Calculated properties

[mBEEF] BaCaCuLa2 (space group No. 123): volume = 39.9 Å³/atom
[DFT-PBEsol] SrCaO2 (space group R-3m): hole mass (harmonic mean over directions) = 0.809 m_e, shear modulus (Hill average) = 66.91 GPa, Young's modulus (Hill average) = 165.0 GPa, elastic constant C11 = 187.2 GPa, elastic constant C12 = 59.03 GPa
[HSE06+D3(BJ)] ordered Al0.5Ga0.5Se (space group No. 8): lowest optical phonon at the zone centre (negative if imaginary) = 55.21 cm⁻¹
[DFT-r2SCAN] ordered Si1.5Ge1.5N4 (space group No. 9) (remark: doubtful): hole mass (harmonic mean over directions) = 1.402 m_e
[DFT (LDA)] ordered SnS0.2Se0.8 (space group No. 139) (remark: doubtful: it includes the strain energy of another functional's geometry): energy of formation = -0.45 eV/atom
[PET-OMat-S (machine-learned potential)] Mg3Se2Te3Zn2 (space group No. 160): shear modulus (Hill average) = 15.61 GPa, Young's modulus (Hill average) = 41.40 GPa, elastic constant C11 = 63.26 GPa, elastic constant C12 = 28.22 GPa, elastic constant C13 = 24.97 GPa, elastic constant C33 = 74.64 GPa
[MACE-MPA-0 (machine-learned potential)] Br2F2K2Ni (space group No. 12): lowest optical phonon at the zone centre (negative if imaginary) = 51.91 cm⁻¹
[DFT-r2SCAN] AlIrO4 (space group No. 65): energy of formation = -1.82 eV/atom
[PET-OMAD-S (machine-learned potential)] CsCl-type RuSc: bulk modulus = 141 GPa
[DFT-r2SCAN] Al7P2Sb5 (space group R3m): hole mass (harmonic mean over directions) = 0.271 m_e
[DFT-r2SCAN] AlLaZn (space group No. 187): energy of formation = -0.44 eV/atom
[DFT-r2SCAN] GeMg2Se6Sn (space group No. 146): energy of formation = -0.68 eV/atom
[DFT-HSE06] As2PY (space group No. 6) (remark: doubtful): theoretical band gap = 0.32 eV
[DFT-r2SCAN] HfSiZr (space group No. 194): energy of formation = -0.58 eV/atom
[DFT-r2SCAN] AlMg2NaTe4 (space group No. 121), on the lattice of Mg2AgAlTe4: mean distance to the nearest neighbour = 2.680 Å, mean distance from the Na site to its 4 nearest neighbours = 2.929 Å
[DFT-PBEsol] Ag2AuZr (space group No. 25): energy of formation = -0.21 eV/atom
[DFT-PBEsol] Al2Ge2O7 (space group C2/m): volume = 10.8 Å³/atom; vs lab value: Al2Ge2O7 (C2/c): volume = 11.39 Å³/atom (diffraction)
[SCAN+rVV10] Al6As5GaP2 (space group No. 160) (remark: doubtful: it includes the strain energy of another functional's geometry): energy of formation = -0.59 eV/atom
[r2SCAN+SOC] BaMg (space group No. 63) (remark: doubtful: it relaxed to a cell whose proportions differ from the given one's by over 8%): density of states within about 0.2 eV of the Fermi level = 1.054 states/eV per atom, mean Fermi velocity = 2.751 10⁵ m/s
[PET-MAD-S 1.6 (machine-learned potential)] V5Si (space group Cmmm): lowest optical phonon at the zone centre (negative if imaginary) = 158.1 cm⁻¹
[DFT-PBEsol] Mg3S3SeZn (space group No. 160), +1% biaxial strain in the (11-20) plane (remark: without LO-TO splitting): top optical phonon = 384 cm-1
[r2SCANh] ordered Sr0.5Ca0.5S (space group No. 123), -1.5% biaxial strain in the (001) plane: theoretical smallest direct gap = 3.411 eV
[DFT-r2SCAN] CaMo2O4 (space group No. 141), +3.6% uniaxial strain along [100] (remark: without LO-TO splitting): top optical phonon = 588 cm-1
[PET-OMAD-S (machine-learned potential)] Hf5In3Mg3Zr (space group No. 2): bulk modulus = 82 GPa